DFT results

- hexagonal NaTaSe2 (P6_3/mmc): r²SCAN formation energy per atom -1.08 eV atom⁻¹
- L12 TiCo3, no spin: r²SCAN modulus of elasticity in shear 127 GPa, E-modulus 323 GPa
- MgRhSi (Pnma): r²SCAN modulus of elasticity in shear 57 GPa, E-modulus 151 GPa
- LiEuZn3O5 (R3m): r²SCAN mean atomic volume 12.5 Å3/atom
- triclinic SrCa2MoO6 (P-1): r²SCAN mean atomic volume 14.5 Å3/atom
- trigonal TiCu2Zn3 (P-3m1): r²SCAN mean atomic volume 13.6 Å3/atom
- tetragonal WIr5P (P4/mmm): r²SCAN mean atomic volume 14.4 Å3/atom
- LiFe2F7 (I212121): r2SCAN+U density 3.10 g cm⁻³
- orthorhombic MgNi2B2 (Cmmm): r²SCAN occupied Ni d-state mismatch relative to copper 0.45 eV
- B4 ZnO: HSE06 mean atomic volume 11.9 Å3/atom; vs lab value: volume 11.80 Å³/atom (diffraction)
- tetragonal HoAu4 (I4/m): GGA-PBE modulus of elasticity in shear 29.8 GPa, E-modulus 82 GPa
- GdPt2Cd5 (Amm2): r²SCAN (remark: the magnetic order is undecided) magnetic moment per atom 0.00 μ_B/atom
- 2H-WTe2 (P6_3/mmc): r2SCAN+rVV10 calculated energy gap 1.14 eV; vs lab value: WTe2 (1T', 6-layer polytype): band gap 0.06 eV (quantum spin Hall monolayer on bilayer graphene/6H-SiC, ARPES)
- hexagonal NaCuNb2S4 (P6_3mc): r²SCAN density 4.84 g cm⁻³, cohesive energy 4.89 eV atom⁻¹
- monoclinic MnTaO4 (P2/c): GGA-PBE calculated energy gap 0.64 eV
- tetragonal Mn4Ni4Be2P (P4/nmm): r2SCAN+rVV10 (remark: the magnetic order is undecided) maximum local moment m_max 3.60 μB, μ_0M_s 0.33 T, magnitude of the spin polarisation of the Fermi-level density of states 19 %, energy change from FM to the most stable non-FM ordering -244 meV per magnetic atom
- cubic double perovskite Sr2AlSbO6: DD-r2SCANH with spin-orbit coupling DD-r2SCANH minimum direct gap minus fundamental gap 0.00 eV
- hexagonal CsYO2 (P6_3/mmc): r2SCANh calculated direct band gap 4.37 eV, density 5.74 g cm⁻³, E_hull (compound itself excluded from the hull) -46 meV/atom
- cubic Ca2Si (Fm-3m): diffusion Monte Carlo on cohesion (with LDA's fixed nodes, against r2SCAN+rVV10) DMC correction to the cohesive energy -0.40 eV atom⁻¹
- NiMnF6 (R-3): PBE+U magnetic moment per atom 0.62 μ_B/atom; vs lab value: saturation moment per atom 0.569 μB (LiSbF6 type, 4.2 K, magnetization vs 1/H)
- tetragonal MnSnAs2 (I-42d): r²SCAN density 5.09 g cm⁻³, E_hull (compound itself excluded from the hull) 28 meV/atom, cohesive energy 3.29 eV atom⁻¹
- hexagonal WC (P-6m2): GGA-PBE B0 386 GPa; vs lab value: bulk modulus 411.8 GPa (powder, synchrotron XRD in a diamond anvil cell to 50 GPa)
- monoclinic Li2SnSe3 (Cc): GGA-PBE formation energy per atom -0.84 eV atom⁻¹
- orthorhombic Hf3N4 (Pnma): r²SCAN magnetic moment per atom 0.00 μ_B/atom
- trigonal CoMnSe2 (P-3m1): r2SCAN+rVV10 formation energy per atom -0.55 eV atom⁻¹
- tetragonal Cu2CdSiS4 (I-42m): r2SCAN+rVV10 density 4.36 g cm⁻³, E_hull (compound itself excluded from the hull) -15 meV/atom, cohesive energy 3.98 eV atom⁻¹; vs lab value: Cu2CdSiS4 (orthorhombic, Pmn21): density 4.27 g/cm³ (X-ray density)
- monoclinic Rh3Se4 (C2/m): r²SCAN mean atomic volume 18.6 Å3/atom
- monoclinic Pr2CoCrO6 (P2_1/c): r²SCAN (remark: 4f moments left out) magnetic moment per atom 0.30 μ_B/atom
- monoclinic NiBi2 (C2/m): r2SCAN+rVV10 formation energy per atom 0.04 eV atom⁻¹
- CaEu2H6 (P-62m): r²SCAN formation energy per atom -0.68 eV atom⁻¹
- tetragonal LaOF: PBEsol, fully quasi-harmonic direction-averaged CLTE (PBEsol, full QHA, T = 300 K) 15.4 10⁻⁶/K
- hexagonal La3CrN3 (P6_3/m): r²SCAN density 6.58 g cm⁻³, E_hull (compound itself excluded from the hull) 107 meV/atom, cohesive energy 5.43 eV atom⁻¹, density of states at the Fermi energy 0.37 per eV per atom